First-principles data

When hexagonal Mo3 Ni1 Ru2 (P-6m2) is calculated with PBEsol (remark: without LO-TO splitting), the highest zone-center phonon frequency is 253 cm⁻¹.
When orthorhombic Cr2 Mn1 (Cmcm) is calculated with r2SCAN, the density of states within about 0.2 eV of the Fermi level is 1.080 states/eV per atom.
As measured, WSe2 (P63/mmc) has a band gap of 1.2 eV (2H). We ran DD-r²SCANH on 2H-tungsten diselenide (P6₃/mmc) and found that its computed band gap is 1.4 eV.
When RuAl2 (Fddd) (-0.75% uniaxial strain along [010]) is calculated with evGW0@r²SCAN, the computed smallest direct gap is 1.578 eV.